{"formula": "BaSr2Ti3O9", "sg": "P4/mmm", "xc": "rigid-ion Morse (force field)", "volume [Å³/atom]": 12.3}
{"formula": "Ag2PdSn", "sg": "P3m1", "xc": "PET-OMat-S (machine-learned potential)", "volume [Å³/atom]": 19.2}
{"formula": "Rb5CuO2Te", "sg": "P4/mmm", "xc": "GGA-PBEsol", "volume [Å³/atom]": 32.0}
{"formula": "Sr2PdI", "sg": "P21/m", "xc": "GGA-PBEsol", "volume [Å³/atom]": 32.3}
{"formula": "InGa6P7", "sg": "I-4m2", "xc": "GFN1-xTB (tight binding)", "volume [Å³/atom]": 22.8}
{"formula": "CrPt2In", "sg": "P4/mmm", "case": "-2.4% biaxial strain in the (001) plane", "xc": "GGA-PBEsol", "volume [Å³/atom]": 15.5}
{"formula": "Cu2CdSiS3Se", "sg": "Cm", "xc": "rev-vdW-DF2+U", "volume [Å³/atom]": 20.2}
{"formula": "Sr2Au3AlPb4", "sg": "P-4m2", "xc": "vdW-DF3-opt1", "volume [Å³/atom]": 26.7}
{"formula": "ZrTa2Fe3", "sg": "P4/mmm", "xc": "PET-OMat-S (machine-learned potential)", "volume [Å³/atom]": 14.9}
{"formula": "PtInSi", "sg": "P4/nmm", "case": "-0.75% uniaxial strain along [110]", "xc": "MACE-MPA-0 (machine-learned potential)", "volume [Å³/atom]": 19.1}
{"formula": "PdGeS2Se", "sg": "C2/m", "case": "+1.5% biaxial strain in the (010) plane", "xc": "rev-vdW-DF2", "volume [Å³/atom]": 23.1}
{"formula": "ZrTaV4", "sg": "I212121", "xc": "r²SCAN", "volume [Å³/atom]": 15.7}
{"formula": "Co2Pb3", "sg": "P-3m1", "xc": "r²SCAN", "volume [Å³/atom]": 21.6}
{"formula": "Pb3Hg2Se5", "sg": "R-3m", "xc": "GGA-PBEsol", "volume [Å³/atom]": 26.0}
{"formula": "CuSe (copper(II) selenide)", "sg": "R3m", "xc": "SevenNet-0 (machine-learned potential)", "volume [Å³/atom]": 20.9, "measured": "CuSe (P63/mmc): volume = 19.31 Å³/atom (diffraction)"}
{"formula": "TiNbGe2Si2", "sg": "F222", "xc": "vdW-DF3-opt2", "volume [Å³/atom]": 15.2}
{"formula": "TaVCo3Cu", "sg": "R3m", "xc": "HSE", "remark": "doubtful: the cells may be in different spin or electronic states, so their differences needn't come from the stated change", "volume [Å³/atom]": 12.0}
{"formula": "TaTiW2", "sg": "P4/mmm", "xc": "r²SCAN", "volume [Å³/atom]": 16.4}
{"formula": "SrSnO3 (strontium stannate)", "sg": "Imma", "case": "+1.2% uniaxial strain along [010]", "xc": "MACE-MPA-0 (machine-learned potential)", "volume [Å³/atom]": 13.8, "measured": "unstrained SrSnO3 (Pnma): volume = 13.07 Å³/atom (diffraction)"}
{"formula": "ScTlSe2", "sg": "R-3m", "xc": "PET-OMat-S (machine-learned potential)", "volume [Å³/atom]": 26.6}
{"formula": "W2Co3Ag3", "sg": "Amm2", "xc": "SevenNet-l3i5 (machine-learned potential)", "volume [Å³/atom]": 15.0}
{"formula": "WRu3CoSi5", "sg": "P4mm", "case": "-1.2% biaxial strain in the (001) plane", "xc": "GGA-PBEsol", "volume [Å³/atom]": 12.1}
{"formula": "Ba3InO", "sg": "Pm-3m", "xc": "HSE", "volume [Å³/atom]": 33.3}
{"formula": "Cd2Zn4S2TeSe3", "sg": "Cm", "case": "+2% uniaxial strain along [001]", "xc": "r²SCAN", "volume [Å³/atom]": 24.7}
{"formula": "LaSH", "sg": "P-6m2", "case": "at 3 GPa", "xc": "MACE-MPA-0 (machine-learned potential)", "volume [Å³/atom]": 17.6}
{"formula": "CdSnSi2O7", "sg": "C2", "xc": "GGA-PBEsol", "volume [Å³/atom]": 12.0}
{"formula": "MnFeGe", "sg": "P6_3/mmc", "case": "at 9 GPa", "xc": "r²SCAN", "remark": "doubtful", "volume [Å³/atom]": 12.4}
{"formula": "Sn6Ge5Si", "sg": "P3m1", "case": "-2.4% biaxial strain in the (0001) plane", "xc": "GFN1-xTB (tight binding)", "volume [Å³/atom]": 27.6}
{"formula": "CrRh4NiAl2", "sg": "P4/mmm", "xc": "r²SCAN", "remark": "doubtful", "volume [Å³/atom]": 13.2}
{"formula": "LaMnNP", "sg": "P4/nmm", "case": "+3% biaxial strain in the (001) plane", "xc": "r²SCAN", "remark": "doubtful", "volume [Å³/atom]": 15.7}
{"formula": "ordered CGe0.5Si0.5", "sg": "R3m", "case": "-3% biaxial strain in the (0001) plane", "xc": "rev-vdW-DF2", "volume [Å³/atom]": 11.5}
{"formula": "Ta4W", "sg": "I4/m", "xc": "PET-OMat-S (machine-learned potential)", "volume [Å³/atom]": 17.8}